Simulation summary

Within DFT-PBE, Lu3 Nb1 O7 (Cmcm) (keeping the La3NbO7 lattice) is found to have a harmonic average of the effective mass of holes over crystal directions of 1.851 m_0.

Al3 Co1 Ni2 (P4/mmm) was studied in DFT-PBE, where its average volume per atom equals 12 Å3/atom.

As measured, Ni2MnGa (Fm-3m) has a = 5.825 Å (cubic L2_1 Heusler austenite, powder, neutron diffraction) and a density of 8.14 g/cm³ (L2_1, powder, X-ray density from cell with a = 5.823 A, X-ray diffraction). L21 Ni2MnGa was studied in DFT-PBEsol, where its a-axis length equals 5.714 Å, its density equals 8.617 g cm⁻³, its mean distance to the closest neighbouring atom equals 2.474 Å, its shortest Ni–neighbor distance in the first coordination shell equals 2.474 Å and its distance from Ni to its farthest first-shell neighbor equals 2.474 Å.

Cu2 In1 (Amm2) was studied in vdW-DF, where its average DOS within approximately ±0.2 eV of the Fermi level equals 0.312 states/eV per atom.

Ag1 O6 Sc1 V2 (P4/mmm) was studied in rSCAN (remark: doubtful), where its largest on-site spin moment equals 0.998 Bohr magnetons.

Ge2In2Te5 (P-3m1) was studied in rev-vdW-DF2, where its density equals 6.345 g cm⁻³, its mean distance to the closest neighbouring atom equals 2.936 Å, its a-axis length equals 4.264 Å, its lattice constant c equals 16.84 Å and its average distance from the In site to its 6 nearest neighbors equals 3.041 Å.

Within DFT-PBE, Hf1 O6 Pb1 Sr2 (C2/m) is found to have a calculated electronic band gap of 2.4 eV.

As measured, SnO (P4/nmm) has a band gap of 0.7 eV. Within GW (G0W0 from PBE), stannous oxide (Cmc21) is found to have a calculated electronic band gap of 1.7 eV.

Within PET-MAD-S 1.6 (machine-learned potential), Cd2 Se1 Te1 (P-4m2) is found to have a lowest Γ-point phonon frequency excluding acoustic modes (imaginary reported as negative) of 37.96 cm^-1.

Cd1 Mn1 Se2 (Cm) was studied in PBEsol0, where its largest on-site spin moment equals 4.428 Bohr magnetons.

Within DFT-PBEsol, Ag2 Sn1 Te4 Zn1 (Fmm2) is found to have a density of 6.054 g cm⁻³ and a mean distance to the closest neighbouring atom of 2.693 Å.

Within DFT-PBEsol, BaNCSCl (P21/m) is found to have a calculated electronic band gap of 3.8 eV.